First-principles data

formula  space group  method  theoretical band gap Eg [eV]  lab value
orthorhombic KNa2PO4  Pmn2_1  DFT-HSE06  6.00  -
rhombohedral Na2Li2BaBi2  R-3m  G0W0 with spin-orbit coupling  0.78  -
tetragonal titanium disulphide  I-42d  DFT-HSE06  2.46  TiS2 (1T, P-3m1): band gap = 0.17 eV
orthorhombic Lu2CrTh3O12  Cmme  DFT-r2SCAN  2.40  -
cubic Mg6SiO8  Fm-3m  DFT-HSE06  6.83  -
trigonal Li4Be2As2S  P-3m1  HSE06+D3  1.58  -
tetragonal Li2Ti3Pt2AuIn3  I-4m2  HSEsol  1.10  -
orthorhombic Tl3VSe4  Pnma  DFT-HSE06  2.17  -
rhombohedral GaAlO3  R-3  G0W0 with spin-orbit coupling  7.13  GaAlO3 (alloy, R-3c): band gap = 6.45 eV (film, XPS energy-loss onset)
trigonal SrMgZnN2  P3  DFT-HSE06  2.15  -
rhombohedral magnesium orthovanadate  R-3m  DFT-HSE06  4.98  Mg3V2O8 (Cmce): optical gap = 3.85 eV (fundamental absorption boundary, optical absorption)
trigonal Sc3Hf2WOs6  P-3m1  DFT-r2SCAN  0.00  -
monoclinic ZnAlP2N5  Cm  DFT-HSE06  3.94  -
rhombohedral Mg3BiSb5  R3m  DFT-HSE06  0.00  -
orthorhombic NaAlSb4  Pnma  DFT-HSE06  0.55  -
cubic Hf3SnO8  P-43m  DFT-PBEsol  3.92  -